{"compound": "NiIn₂", "space_group": "I4/mcm", "method": "DFT-PBEsol", "Drude plasma energy ħω_p averaged over directions [eV]": 6.450, "in-plane Drude plasma frequency [eV]": 6.902, "Drude ħω_p (c-axis component) [eV]": 5.436, "direction-averaged ρλ [10⁻¹⁶ Ω m²]": 10.46, "ρ0λ within the basal plane [10⁻¹⁶ Ω m²]": 9.606, "out-of-plane (c-axis) ρλ product [10⁻¹⁶ Ω m²]": 12.74}
{"compound": "cubic BaF₂", "system": "uniaxial strain ε = +1.5% along [110]", "measured": "unstrained BaF2 (Fm-3m): band gap 10.5 eV", "method": "HSE06@PBE", "computed VBM–CBM gap [eV]": 8.85}